Simulation summary

[SevenNet-0 (machine-learned potential)] Cu6Ge [R-3m]: volume = 12 Å³/atom
[r2SCAN meta-GGA] FeRhAl2 [P4/mmm]: volume = 12 Å³/atom
[DFT (PBEsol)] HgCdSTe [R3m]: volume = 30 Å³/atom
[SG4] Sr3Sc2O6 [I4/mmm]: volume = 15 Å³/atom
[DFT (PBEsol)] B2 VRu [Pm-3m]: volume = 13 Å³/atom; vs experimental value: volume 13.37 Å³/atom (diffraction)
[DFT (PBEsol)] RhAs [Pnma], +1.6% uniaxial strain along [001]: volume = 15 Å³/atom; vs experimental value: unstrained RhAs (Pnma): volume 15.09 Å³/atom (diffraction)
[GFN1-xTB (tight binding)] AlIn3N4 [Amm2]: volume = 17 Å³/atom
[EAM (force field)] Co2Cu4AgPt [Pmm2]: volume = 13 Å³/atom
[SevenNet-0 (machine-learned potential)] SrCaAu2F8 [I422]: volume = 16 Å³/atom
[SCAN] CsCrTe2 [R3m], at p = 1.5 GPa: volume = 31 Å³/atom
[r2SCAN meta-GGA] TiTaO4 [I-4m2], +0.8% biaxial strain parallel to (001): volume = 13 Å³/atom
[HSE06 hybrid DFT] Ti2Pd2GaSb [Ama2]: volume = 18 Å³/atom
[SevenNet-l3i5 (machine-learned potential)] InGa6P4Sb3 [Cm], uniaxially strained by +1% along [010]: volume = 25 Å³/atom
[EAM (force field)] Ni3Co4Pt3 [P3m1]: volume = 12 Å³/atom
[BLYP+U] ErSb2O4Cl [P4/mmm]: volume = 17 Å³/atom
[r2SCAN meta-GGA] PtPd3Ge2 [P-6m2]: volume = 15 Å³/atom
[PBEsol+D3(BJ)-ATM] Nb2Se3 [P2_1/m], +1.2% biaxial strain parallel to (100): volume = 19 Å³/atom; vs experimental value: unstrained Nb2Se3 (P21/m): volume 20.02 Å³/atom (diffraction)
[rev-vdW-DF2] Ge2S2SeTe [Cm], at p = 1 GPa: volume = 22 Å³/atom
[DFT (PBEsol)] U3Sb4 [I-43d], +1.6% biaxial strain parallel to (111): volume = 26 Å³/atom; vs experimental value: unstrained U3Sb4 (I-43d): volume 26.87 Å³/atom (diffraction)
[HSE12s] PbGe4O9 [C2]: volume = 13 Å³/atom; vs experimental value: volume 12.59 Å³/atom (diffraction)
[r2SCAN meta-GGA] ZnTe [P6_422]: volume = 26 Å³/atom; vs experimental value: ZnTe (F-43m): volume 28.22 Å³/atom (diffraction)
[r2SCAN meta-GGA] ZnNbF6 [Fm-3m], -0.5% biaxial strain parallel to (001): volume = 16 Å³/atom
[r2SCAN meta-GGA] HfZrTi2O8 [P422]: volume = 10 Å³/atom
[HSE06 hybrid DFT] Pb3Zn3S4Te2 [P3m1]: volume = 29 Å³/atom
[r2SCAN meta-GGA] Ru3Co2Al5 [P2/m]: volume = 13 Å³/atom
[r2SCAN meta-GGA] CaLa2HfO6 [P-6m2]: volume = 16 Å³/atom
[WC] KCu4Bi3 [P4/mmm]: volume = 22 Å³/atom
[DFT (PBEsol)] InBPSb [P3m1]: volume = 21 Å³/atom
[r2SCAN meta-GGA] Pb3GeO [Pm-3m]: volume = 25 Å³/atom
[PET-OMat-S (machine-learned potential)] KReF6 [Fm-3m], +3% uniaxial strain along [110]: volume = 24 Å³/atom
[r2SCAN meta-GGA] ZnPbO3 [R32]: volume = 12 Å³/atom
[SevenNet-0 (machine-learned potential)] W7Rh6 [R-3m]: volume = 16 Å³/atom